First-principles data

| crystal | space group | case | method | remark | formation energy [eV/atom] | experimental value |
|---|---|---|---|---|---|---|
| Sn3N4 | P63, no. 173 | - | PET-OMAD-S (machine-learned potential) | - | 0.20 | - |
| ZrSi4C2Ge3 | R3m, no. 160 | - | DFT (r2SCAN) | doubtful: it includes the strain energy of another functional's geometry | 0.25 | - |
| In2SeS | Pnma, no. 62 | - | rev-vdW-DF2 | - | -0.54 | - |
| ZrN | P63/mmc | started as P63/mmc | DFT (PBEsol) | - | -1.92 | ZrN (Fm-3m): formation enthalpy -365.3 kJ/mol (298 K, NIST-JANAF thermochemical tables) |
| PbGeSi | P3m1, no. 156 | - | RPBE | - | 0.32 | - |
| HfZrCrN3 | P3m1 | - | SevenNet-l3i5 (machine-learned potential) | not the ground state | -1.22 | - |
| YScInN3 | I4mm, no. 107 | - | PET-OMAD-S (machine-learned potential) | - | -1.21 | - |
| MgSc | R-3m, no. 166 | - | DFT (PBE) | - | 0.02 | - |